First-principles data

Formula & Space group & Case & Method & Remark & Result & lab value \\
\hline
Ba2C3 & C2/m & temperature: 300 & Boltzmann equation in PET-MAD, on a structure that the potential relaxed and DFT didn't & - & average phonon thermal conductivity at room temperature from Boltzmann transport with an ML potential 6.47 W/m-K; lattice thermal conductivity along the most conductive direction at room temperature from the Boltzmann transport equation with a machine-learned potential 7.61 W/m-K; lowest principal lattice thermal conductivity (LTC) at room temperature from a phonon BTE calculation with a machine learning potential (MLP) 5.60 W/m-K; max-to-min anisotropy ratio of the phonon thermal conductivity at room temperature from BTE calculations with a machine-learned force field 1.36; isotopically pure mean κL at room temperature (MLIP, BTE) 6.58 W/m-K; mean ratio of phonon linewidth to phonon frequency at room temperature from the Boltzmann equation with MLIP force constants 1.74 % & - \\
AlBe2CuTe4 & I-4 & temperature: 300 & Boltzmann equation in PET-MAD, on a structure that the potential relaxed and DFT didn't & - & average phonon thermal conductivity at room temperature from Boltzmann transport with an ML potential 17.30 W/m-K; lattice thermal conductivity along the most conductive direction at room temperature from the Boltzmann transport equation with a machine-learned potential 17.90 W/m-K; lowest principal lattice thermal conductivity (LTC) at room temperature from a phonon BTE calculation with a machine learning potential (MLP) 16.10 W/m-K; max-to-min anisotropy ratio of the phonon thermal conductivity at room temperature from BTE calculations with a machine-learned force field 1.11; isotopically pure mean κL at room temperature (MLIP, BTE) 18.19 W/m-K; mean ratio of phonon linewidth to phonon frequency at room temperature from the Boltzmann equation with MLIP force constants 0.99 % & - \\
BeSiP2 & Pmc21 & temperature: 300 & Boltzmann equation in PET-MAD, on a structure that the potential relaxed and DFT didn't & - & average phonon thermal conductivity at room temperature from Boltzmann transport with an ML potential 110.61 W/m-K; lattice thermal conductivity along the most conductive direction at room temperature from the Boltzmann transport equation with a machine-learned potential 136.91 W/m-K; lowest principal lattice thermal conductivity (LTC) at room temperature from a phonon BTE calculation with a machine learning potential (MLP) 96.72 W/m-K; max-to-min anisotropy ratio of the phonon thermal conductivity at room temperature from BTE calculations with a machine-learned force field 1.42; isotopically pure mean κL at room temperature (MLIP, BTE) 113.05 W/m-K; mean ratio of phonon linewidth to phonon frequency at room temperature from the Boltzmann equation with MLIP force constants 0.26 % & - \\
FeAgGe2O6 & C2/c & temperature: 300 & Boltzmann equation in PET-OMat, on a structure that the potential relaxed and DFT didn't & - & average phonon thermal conductivity at room temperature from Boltzmann transport with an ML potential 1.96 W/m-K; lattice thermal conductivity along the most conductive direction at room temperature from the Boltzmann transport equation with a machine-learned potential 2.20 W/m-K; lowest principal lattice thermal conductivity (LTC) at room temperature from a phonon BTE calculation with a machine learning potential (MLP) 1.65 W/m-K; max-to-min anisotropy ratio of the phonon thermal conductivity at room temperature from BTE calculations with a machine-learned force field 1.34; isotopically pure mean κL at room temperature (MLIP, BTE) 1.96 W/m-K; mean ratio of phonon linewidth to phonon frequency at room temperature from the Boltzmann equation with MLIP force constants 3.76 % & - \\
TaCuLi2S4 & P-42m & temperature: 300 & Boltzmann equation in PET-MAD, on a structure that the potential relaxed and DFT didn't & - & average phonon thermal conductivity at room temperature from Boltzmann transport with an ML potential 4.43 W/m-K; lattice thermal conductivity along the most conductive direction at room temperature from the Boltzmann transport equation with a machine-learned potential 8.56 W/m-K; lowest principal lattice thermal conductivity (LTC) at room temperature from a phonon BTE calculation with a machine learning potential (MLP) 2.37 W/m-K; max-to-min anisotropy ratio of the phonon thermal conductivity at room temperature from BTE calculations with a machine-learned force field 3.61; isotopically pure mean κL at room temperature (MLIP, BTE) 4.45 W/m-K; mean ratio of phonon linewidth to phonon frequency at room temperature from the Boltzmann equation with MLIP force constants 4.84 % & - \\
BeZnO2 & P-4m2 & temperature: 300, grain: 20 & Boltzmann equation in PET-MAD, on a structure that the potential relaxed and DFT didn't & - & average phonon thermal conductivity at room temperature from Boltzmann transport with an ML potential 40.02 W/m-K; lattice thermal conductivity along the most conductive direction at room temperature from the Boltzmann transport equation with a machine-learned potential 43.25 W/m-K; lowest principal lattice thermal conductivity (LTC) at room temperature from a phonon BTE calculation with a machine learning potential (MLP) 33.55 W/m-K; max-to-min anisotropy ratio of the phonon thermal conductivity at room temperature from BTE calculations with a machine-learned force field 1.29; isotopically pure mean κL at room temperature (MLIP, BTE) 44.65 W/m-K; mean ratio of phonon linewidth to phonon frequency at room temperature from the Boltzmann equation with MLIP force constants 0.72 % & - \\
IrScMgS4 & Imma & temperature: 300 & Boltzmann equation in PET-MAD, on a structure that the potential relaxed and DFT didn't & - & average phonon thermal conductivity at room temperature from Boltzmann transport with an ML potential 4.32 W/m-K; lattice thermal conductivity along the most conductive direction at room temperature from the Boltzmann transport equation with a machine-learned potential 5.83 W/m-K; lowest principal lattice thermal conductivity (LTC) at room temperature from a phonon BTE calculation with a machine learning potential (MLP) 3.10 W/m-K; max-to-min anisotropy ratio of the phonon thermal conductivity at room temperature from BTE calculations with a machine-learned force field 1.88; isotopically pure mean κL at room temperature (MLIP, BTE) 4.34 W/m-K; mean ratio of phonon linewidth to phonon frequency at room temperature from the Boltzmann equation with MLIP force constants 1.71 % & - \\
ThSrAs2 & I41/amd & temperature: 300, grain: 50 & Boltzmann equation in PET-MAD, on a structure that the potential relaxed and DFT didn't & - & average phonon thermal conductivity at room temperature from Boltzmann transport with an ML potential 6.66 W/m-K; lattice thermal conductivity along the most conductive direction at room temperature from the Boltzmann transport equation with a machine-learned potential 7.99 W/m-K; lowest principal lattice thermal conductivity (LTC) at room temperature from a phonon BTE calculation with a machine learning potential (MLP) 4.00 W/m-K; max-to-min anisotropy ratio of the phonon thermal conductivity at room temperature from BTE calculations with a machine-learned force field 2.00; isotopically pure mean κL at room temperature (MLIP, BTE) 6.68 W/m-K; mean ratio of phonon linewidth to phonon frequency at room temperature from the Boltzmann equation with MLIP force constants 0.90 % & - \\
spinel ZnGa2O4 & Fd-3m & temperature: 300 & Boltzmann equation in PET-MAD, on a structure that the potential relaxed and DFT didn't & - & average phonon thermal conductivity at room temperature from Boltzmann transport with an ML potential 21.08 W/m-K; lattice thermal conductivity along the most conductive direction at room temperature from the Boltzmann transport equation with a machine-learned potential 21.08 W/m-K; lowest principal lattice thermal conductivity (LTC) at room temperature from a phonon BTE calculation with a machine learning potential (MLP) 21.08 W/m-K; max-to-min anisotropy ratio of the phonon thermal conductivity at room temperature from BTE calculations with a machine-learned force field 1.00; isotopically pure mean κL at room temperature (MLIP, BTE) 21.55 W/m-K; mean ratio of phonon linewidth to phonon frequency at room temperature from the Boltzmann equation with MLIP force constants 1.61 % & thermal conductivity 22.1 W/(m K) (spinel, single crystal, 298 K) \\
NaInSi & F-43m & temperature: 300 & Boltzmann equation in PET-MAD, on a structure that the potential relaxed and DFT didn't & - & average phonon thermal conductivity at room temperature from Boltzmann transport with an ML potential 4.30 W/m-K; lattice thermal conductivity along the most conductive direction at room temperature from the Boltzmann transport equation with a machine-learned potential 4.30 W/m-K; lowest principal lattice thermal conductivity (LTC) at room temperature from a phonon BTE calculation with a machine learning potential (MLP) 4.30 W/m-K; max-to-min anisotropy ratio of the phonon thermal conductivity at room temperature from BTE calculations with a machine-learned force field 1.00; isotopically pure mean κL at room temperature (MLIP, BTE) 4.31 W/m-K; mean ratio of phonon linewidth to phonon frequency at room temperature from the Boltzmann equation with MLIP force constants 2.14 % & - \\
Sc2MgO4 & Fd-3m & temperature: 300 & Boltzmann equation in PET-MAD, on a structure that the potential relaxed and DFT didn't & - & average phonon thermal conductivity at room temperature from Boltzmann transport with an ML potential 23.09 W/m-K; lattice thermal conductivity along the most conductive direction at room temperature from the Boltzmann transport equation with a machine-learned potential 23.09 W/m-K; lowest principal lattice thermal conductivity (LTC) at room temperature from a phonon BTE calculation with a machine learning potential (MLP) 23.09 W/m-K; max-to-min anisotropy ratio of the phonon thermal conductivity at room temperature from BTE calculations with a machine-learned force field 1.00; isotopically pure mean κL at room temperature (MLIP, BTE) 23.27 W/m-K; mean ratio of phonon linewidth to phonon frequency at room temperature from the Boltzmann equation with MLIP force constants 1.03 % & - \\
Al2Be7SiB2O15 & R3m & temperature: 300, grain: 20 & Boltzmann equation in PET-MAD, on a structure that the potential relaxed and DFT didn't & - & average phonon thermal conductivity at room temperature from Boltzmann transport with an ML potential 15.77 W/m-K; lattice thermal conductivity along the most conductive direction at room temperature from the Boltzmann transport equation with a machine-learned potential 20.11 W/m-K; lowest principal lattice thermal conductivity (LTC) at room temperature from a phonon BTE calculation with a machine learning potential (MLP) 7.09 W/m-K; max-to-min anisotropy ratio of the phonon thermal conductivity at room temperature from BTE calculations with a machine-learned force field 2.84; isotopically pure mean κL at room temperature (MLIP, BTE) 16.08 W/m-K; mean ratio of phonon linewidth to phonon frequency at room temperature from the Boltzmann equation with MLIP force constants 0.90 % & - \\
Mn5Co2O8 & P21 & temperature: 300 & Boltzmann equation in PET-OMat, on a structure that the potential relaxed and DFT didn't & - & average phonon thermal conductivity at room temperature from Boltzmann transport with an ML potential 3.31 W/m-K; lattice thermal conductivity along the most conductive direction at room temperature from the Boltzmann transport equation with a machine-learned potential 4.11 W/m-K; lowest principal lattice thermal conductivity (LTC) at room temperature from a phonon BTE calculation with a machine learning potential (MLP) 2.66 W/m-K; max-to-min anisotropy ratio of the phonon thermal conductivity at room temperature from BTE calculations with a machine-learned force field 1.54; isotopically pure mean κL at room temperature (MLIP, BTE) 3.31 W/m-K; mean ratio of phonon linewidth to phonon frequency at room temperature from the Boltzmann equation with MLIP force constants 2.05 % & - \\
MgNiPd2O6 & Cmmm & temperature: 300 & Boltzmann equation in PET-MAD, on a structure that the potential relaxed and DFT didn't & - & average phonon thermal conductivity at room temperature from Boltzmann transport with an ML potential 18.11 W/m-K; lattice thermal conductivity along the most conductive direction at room temperature from the Boltzmann transport equation with a machine-learned potential 25.00 W/m-K; lowest principal lattice thermal conductivity (LTC) at room temperature from a phonon BTE calculation with a machine learning potential (MLP) 13.62 W/m-K; max-to-min anisotropy ratio of the phonon thermal conductivity at room temperature from BTE calculations with a machine-learned force field 1.84; isotopically pure mean κL at room temperature (MLIP, BTE) 18.54 W/m-K; mean ratio of phonon linewidth to phonon frequency at room temperature from the Boltzmann equation with MLIP force constants 1.92 % & - \\
BiLiKCsO3 & P21/m & temperature: 300 & Boltzmann equation in PET-MAD, on a structure that the potential relaxed and DFT didn't & - & average phonon thermal conductivity at room temperature from Boltzmann transport with an ML potential 1.13 W/m-K; lattice thermal conductivity along the most conductive direction at room temperature from the Boltzmann transport equation with a machine-learned potential 1.38 W/m-K; lowest principal lattice thermal conductivity (LTC) at room temperature from a phonon BTE calculation with a machine learning potential (MLP) 0.85 W/m-K; max-to-min anisotropy ratio of the phonon thermal conductivity at room temperature from BTE calculations with a machine-learned force field 1.63; isotopically pure mean κL at room temperature (MLIP, BTE) 1.14 W/m-K; mean ratio of phonon linewidth to phonon frequency at room temperature from the Boltzmann equation with MLIP force constants 4.70 % & - \\
BeMgSe2 & P-4m2 & temperature: 300 & Boltzmann equation in PET-MAD, on a structure that the potential relaxed and DFT didn't & - & average phonon thermal conductivity at room temperature from Boltzmann transport with an ML potential 28.53 W/m-K; lattice thermal conductivity along the most conductive direction at room temperature from the Boltzmann transport equation with a machine-learned potential 30.56 W/m-K; lowest principal lattice thermal conductivity (LTC) at room temperature from a phonon BTE calculation with a machine learning potential (MLP) 24.46 W/m-K; max-to-min anisotropy ratio of the phonon thermal conductivity at room temperature from BTE calculations with a machine-learned force field 1.25; isotopically pure mean κL at room temperature (MLIP, BTE) 31.72 W/m-K; mean ratio of phonon linewidth to phonon frequency at room temperature from the Boltzmann equation with MLIP force constants 0.70 % & - \\
VSrB2O6 & R-3 & temperature: 300, grain: 50 & Boltzmann equation in PET-OMat, on a structure that the potential relaxed and DFT didn't & - & average phonon thermal conductivity at room temperature from Boltzmann transport with an ML potential 4.53 W/m-K; lattice thermal conductivity along the most conductive direction at room temperature from the Boltzmann transport equation with a machine-learned potential 4.88 W/m-K; lowest principal lattice thermal conductivity (LTC) at room temperature from a phonon BTE calculation with a machine learning potential (MLP) 3.83 W/m-K; max-to-min anisotropy ratio of the phonon thermal conductivity at room temperature from BTE calculations with a machine-learned force field 1.28; isotopically pure mean κL at room temperature (MLIP, BTE) 4.57 W/m-K; mean ratio of phonon linewidth to phonon frequency at room temperature from the Boltzmann equation with MLIP force constants 2.39 % & - \\
InFe4LiO8 & F-43m & temperature: 300, grain: 50 & Boltzmann equation in PET-OMat, on a structure that the potential relaxed and DFT didn't & - & average phonon thermal conductivity at room temperature from Boltzmann transport with an ML potential 11.08 W/m-K; lattice thermal conductivity along the most conductive direction at room temperature from the Boltzmann transport equation with a machine-learned potential 11.08 W/m-K; lowest principal lattice thermal conductivity (LTC) at room temperature from a phonon BTE calculation with a machine learning potential (MLP) 11.08 W/m-K; max-to-min anisotropy ratio of the phonon thermal conductivity at room temperature from BTE calculations with a machine-learned force field 1.00; isotopically pure mean κL at room temperature (MLIP, BTE) 11.12 W/m-K; mean ratio of phonon linewidth to phonon frequency at room temperature from the Boltzmann equation with MLIP force constants 1.70 % & - \\
GeTe2 & P21/c & temperature: 300 & Boltzmann equation in PET-MAD, on a structure that the potential relaxed and DFT didn't & - & average phonon thermal conductivity at room temperature from Boltzmann transport with an ML potential 0.46 W/m-K; lattice thermal conductivity along the most conductive direction at room temperature from the Boltzmann transport equation with a machine-learned potential 0.64 W/m-K; lowest principal lattice thermal conductivity (LTC) at room temperature from a phonon BTE calculation with a machine learning potential (MLP) 0.32 W/m-K; max-to-min anisotropy ratio of the phonon thermal conductivity at room temperature from BTE calculations with a machine-learned force field 1.98; isotopically pure mean κL at room temperature (MLIP, BTE) 0.47 W/m-K; mean ratio of phonon linewidth to phonon frequency at room temperature from the Boltzmann equation with MLIP force constants 1.77 % & - \\
Zn5Li2Ge5O4N8 & I-4 & temperature: 300 & Boltzmann equation in PET-MAD, on a structure that the potential relaxed and DFT didn't & - & average phonon thermal conductivity at room temperature from Boltzmann transport with an ML potential 24.76 W/m-K; lattice thermal conductivity along the most conductive direction at room temperature from the Boltzmann transport equation with a machine-learned potential 30.69 W/m-K; lowest principal lattice thermal conductivity (LTC) at room temperature from a phonon BTE calculation with a machine learning potential (MLP) 12.90 W/m-K; max-to-min anisotropy ratio of the phonon thermal conductivity at room temperature from BTE calculations with a machine-learned force field 2.38; isotopically pure mean κL at room temperature (MLIP, BTE) 27.46 W/m-K; mean ratio of phonon linewidth to phonon frequency at room temperature from the Boltzmann equation with MLIP force constants 0.59 % & - \\
YSiO & R-3m & temperature: 300 & Boltzmann equation in PET-MAD, on a structure that the potential relaxed and DFT didn't & - & average phonon thermal conductivity at room temperature from Boltzmann transport with an ML potential 14.26 W/m-K; lattice thermal conductivity along the most conductive direction at room temperature from the Boltzmann transport equation with a machine-learned potential 17.27 W/m-K; lowest principal lattice thermal conductivity (LTC) at room temperature from a phonon BTE calculation with a machine learning potential (MLP) 8.23 W/m-K; max-to-min anisotropy ratio of the phonon thermal conductivity at room temperature from BTE calculations with a machine-learned force field 2.10; isotopically pure mean κL at room temperature (MLIP, BTE) 14.38 W/m-K; mean ratio of phonon linewidth to phonon frequency at room temperature from the Boltzmann equation with MLIP force constants 0.99 % & - \\
NbPO5 & Cc & temperature: 300 & Boltzmann equation in PET-MAD, on a structure that the potential relaxed and DFT didn't & - & average phonon thermal conductivity at room temperature from Boltzmann transport with an ML potential 3.36 W/m-K; lattice thermal conductivity along the most conductive direction at room temperature from the Boltzmann transport equation with a machine-learned potential 4.63 W/m-K; lowest principal lattice thermal conductivity (LTC) at room temperature from a phonon BTE calculation with a machine learning potential (MLP) 1.62 W/m-K; max-to-min anisotropy ratio of the phonon thermal conductivity at room temperature from BTE calculations with a machine-learned force field 2.85; isotopically pure mean κL at room temperature (MLIP, BTE) 3.36 W/m-K; mean ratio of phonon linewidth to phonon frequency at room temperature from the Boltzmann equation with MLIP force constants 2.90 % & - \\
IrZrSb & F-43m & temperature: 300 & Boltzmann equation in PET-OMAD, on a structure that the potential relaxed and DFT didn't & - & average phonon thermal conductivity at room temperature from Boltzmann transport with an ML potential 14.73 W/m-K; lattice thermal conductivity along the most conductive direction at room temperature from the Boltzmann transport equation with a machine-learned potential 14.73 W/m-K; lowest principal lattice thermal conductivity (LTC) at room temperature from a phonon BTE calculation with a machine learning potential (MLP) 14.73 W/m-K; max-to-min anisotropy ratio of the phonon thermal conductivity at room temperature from BTE calculations with a machine-learned force field 1.00; isotopically pure mean κL at room temperature (MLIP, BTE) 15.01 W/m-K; mean ratio of phonon linewidth to phonon frequency at room temperature from the Boltzmann equation with MLIP force constants 0.45 % & thermal conductivity 9.5 W/(m K) (polycrystal, 97% dense, 300 K, laser flash) \\
LiGe2N3 & Cmc21 & temperature: 300 & Boltzmann equation in PET-MAD, on a structure that the potential relaxed and DFT didn't & - & average phonon thermal conductivity at room temperature from Boltzmann transport with an ML potential 50.95 W/m-K; lattice thermal conductivity along the most conductive direction at room temperature from the Boltzmann transport equation with a machine-learned potential 59.70 W/m-K; lowest principal lattice thermal conductivity (LTC) at room temperature from a phonon BTE calculation with a machine learning potential (MLP) 39.93 W/m-K; max-to-min anisotropy ratio of the phonon thermal conductivity at room temperature from BTE calculations with a machine-learned force field 1.49; isotopically pure mean κL at room temperature (MLIP, BTE) 56.51 W/m-K; mean ratio of phonon linewidth to phonon frequency at room temperature from the Boltzmann equation with MLIP force constants 0.45 % & - \\
Hf2CoCuSn2 & P-4m2 & temperature: 300 & Boltzmann equation in PET-MAD, on a structure that the potential relaxed and DFT didn't & - & average phonon thermal conductivity at room temperature from Boltzmann transport with an ML potential 12.35 W/m-K; lattice thermal conductivity along the most conductive direction at room temperature from the Boltzmann transport equation with a machine-learned potential 13.31 W/m-K; lowest principal lattice thermal conductivity (LTC) at room temperature from a phonon BTE calculation with a machine learning potential (MLP) 10.43 W/m-K; max-to-min anisotropy ratio of the phonon thermal conductivity at room temperature from BTE calculations with a machine-learned force field 1.28; isotopically pure mean κL at room temperature (MLIP, BTE) 12.57 W/m-K; mean ratio of phonon linewidth to phonon frequency at room temperature from the Boltzmann equation with MLIP force constants 0.63 % & - \\
Mg2NiO3 & P-3m1 & temperature: 300 & Boltzmann equation in PET-OMat, on a structure that the potential relaxed and DFT didn't & without scattering by spins & average phonon thermal conductivity at room temperature from Boltzmann transport with an ML potential 19.39 W/m-K; lattice thermal conductivity along the most conductive direction at room temperature from the Boltzmann transport equation with a machine-learned potential 21.76 W/m-K; lowest principal lattice thermal conductivity (LTC) at room temperature from a phonon BTE calculation with a machine learning potential (MLP) 14.64 W/m-K; max-to-min anisotropy ratio of the phonon thermal conductivity at room temperature from BTE calculations with a machine-learned force field 1.49; isotopically pure mean κL at room temperature (MLIP, BTE) 20.50 W/m-K; κph(300 K) along a from Boltzmann transport with a machine-learned force field 21.76 W/m-K & - \\
Sn8Ge & P1 & temperature: 300 & Boltzmann equation in PET-MAD, on a structure that the potential relaxed and DFT didn't & - & average phonon thermal conductivity at room temperature from Boltzmann transport with an ML potential 6.83 W/m-K; lattice thermal conductivity along the most conductive direction at room temperature from the Boltzmann transport equation with a machine-learned potential 6.97 W/m-K; lowest principal lattice thermal conductivity (LTC) at room temperature from a phonon BTE calculation with a machine learning potential (MLP) 6.63 W/m-K; max-to-min anisotropy ratio of the phonon thermal conductivity at room temperature from BTE calculations with a machine-learned force field 1.05; isotopically pure mean κL at room temperature (MLIP, BTE) 6.97 W/m-K; mean ratio of phonon linewidth to phonon frequency at room temperature from the Boltzmann equation with MLIP force constants 0.93 % & - \\
LaSb3O6 & P4332 & temperature: 300 & Boltzmann equation in PET-MAD, on a structure that the potential relaxed and DFT didn't & - & average phonon thermal conductivity at room temperature from Boltzmann transport with an ML potential 1.04 W/m-K; lattice thermal conductivity along the most conductive direction at room temperature from the Boltzmann transport equation with a machine-learned potential 1.04 W/m-K; lowest principal lattice thermal conductivity (LTC) at room temperature from a phonon BTE calculation with a machine learning potential (MLP) 1.04 W/m-K; max-to-min anisotropy ratio of the phonon thermal conductivity at room temperature from BTE calculations with a machine-learned force field 1.00; isotopically pure mean κL at room temperature (MLIP, BTE) 1.04 W/m-K; mean ratio of phonon linewidth to phonon frequency at room temperature from the Boltzmann equation with MLIP force constants 3.19 % & - \\
Ni2SeClO3F & P212121 & temperature: 300 & Boltzmann equation in PET-OMat, on a structure that the potential relaxed and DFT didn't & - & average phonon thermal conductivity at room temperature from Boltzmann transport with an ML potential 1.65 W/m-K; lattice thermal conductivity along the most conductive direction at room temperature from the Boltzmann transport equation with a machine-learned potential 2.00 W/m-K; lowest principal lattice thermal conductivity (LTC) at room temperature from a phonon BTE calculation with a machine learning potential (MLP) 1.24 W/m-K; max-to-min anisotropy ratio of the phonon thermal conductivity at room temperature from BTE calculations with a machine-learned force field 1.61; isotopically pure mean κL at room temperature (MLIP, BTE) 1.65 W/m-K; mean ratio of phonon linewidth to phonon frequency at room temperature from the Boltzmann equation with MLIP force constants 3.44 % & - \\
PbCu2O2 & C2/c & temperature: 300 & Boltzmann equation in PET-OMat, on a structure that the potential relaxed and DFT didn't & - & average phonon thermal conductivity at room temperature from Boltzmann transport with an ML potential 2.41 W/m-K; lattice thermal conductivity along the most conductive direction at room temperature from the Boltzmann transport equation with a machine-learned potential 3.00 W/m-K; lowest principal lattice thermal conductivity (LTC) at room temperature from a phonon BTE calculation with a machine learning potential (MLP) 2.06 W/m-K; max-to-min anisotropy ratio of the phonon thermal conductivity at room temperature from BTE calculations with a machine-learned force field 1.46; isotopically pure mean κL at room temperature (MLIP, BTE) 2.43 W/m-K; mean ratio of phonon linewidth to phonon frequency at room temperature from the Boltzmann equation with MLIP force constants 2.64 % & - \\
InMnRb6O6 & P21 & temperature: 300 & Boltzmann equation in PET-OMat, on a structure that the potential relaxed and DFT didn't & without scattering by spins & average phonon thermal conductivity at room temperature from Boltzmann transport with an ML potential 0.49 W/m-K; lattice thermal conductivity along the most conductive direction at room temperature from the Boltzmann transport equation with a machine-learned potential 0.64 W/m-K; lowest principal lattice thermal conductivity (LTC) at room temperature from a phonon BTE calculation with a machine learning potential (MLP) 0.39 W/m-K; max-to-min anisotropy ratio of the phonon thermal conductivity at room temperature from BTE calculations with a machine-learned force field 1.65; isotopically pure mean κL at room temperature (MLIP, BTE) 0.49 W/m-K; κph(300 K) along a from Boltzmann transport with a machine-learned force field 0.60 W/m-K & - \\
Cu6BaO4 & Pnna & temperature: 300 & Boltzmann equation in PET-MAD, on a structure that the potential relaxed and DFT didn't & - & average phonon thermal conductivity at room temperature from Boltzmann transport with an ML potential 0.72 W/m-K; lattice thermal conductivity along the most conductive direction at room temperature from the Boltzmann transport equation with a machine-learned potential 0.81 W/m-K; lowest principal lattice thermal conductivity (LTC) at room temperature from a phonon BTE calculation with a machine learning potential (MLP) 0.60 W/m-K; max-to-min anisotropy ratio of the phonon thermal conductivity at room temperature from BTE calculations with a machine-learned force field 1.35; isotopically pure mean κL at room temperature (MLIP, BTE) 0.72 W/m-K; mean ratio of phonon linewidth to phonon frequency at room temperature from the Boltzmann equation with MLIP force constants 5.28 % & - \\